crystal	space group	system	theory	result
Zr<sub>3</sub>Ni<sub>3</sub>Sb<sub>4</sub>	I-43d, cubic	V<sub>Ni</sub><sup>0</sup>, Ni-rich regime	r2SCAN	defect formation enthalpy ΔH<sub>f</sub> 1.19 eV
BaGa(BO<sub>3</sub>)F<sub>2</sub>	P6<sub>3</sub>/m, hexagonal	-	an estimate of Ce³⁺'s light (r²SCAN+U ΔSCF and a learned potential's force constants, scaled to measurement)	estimated Ce³⁺ 5d→4f emission energy 4.68 eV